Simulation summary

1. orthorhombic tridymite (SiO2) [C2221], +3% uniaxial strain along [010]: PBEsol unit cell dimension a 4.997 Å, unit-cell parameter b 9.136 Å, c lattice constant 8.235 Å, calculated density 2.123 g/cm³, mean NN distance 1.616 Å, min. Si–1NN distance 1.611 Å [measured: SiO2 (C2221): a = 5.034, b = 8.755, c = 8.212 Å (diffraction, on the paper's own axes); unstrained SiO2 (α-tridymite, C2221): density 2.26 g/cm³]
2. In₅AlN₆ [P31m]: HSE03 theoretical bandgap energy 0.97 eV
3. Ta2W3VC6 [Cm]: PBEsol average distance from the V site to its 6 nearest neighbors 2.178 Å
4. ZrO2 [P42/nmc]: PET-OMAD-S+D3(BJ) (machine-learned potential) modulus of rigidity (Hill average) 91.53 GPa, Hill-averaged Young's modulus 236.9 GPa, elastic stiffness c11 376.4 GPa, elastic stiffness c12 212.6 GPa, elastic stiffness c13 67.28 GPa, elastic stiffness c33 322.0 GPa [measured: Young's modulus 210 GPa (tetragonal, ceramic, Y2O3-stabilised (Y-TZP)); ZrO2 (monoclinic, P21/c): shear modulus 96 GPa (polycrystal, 298 K)]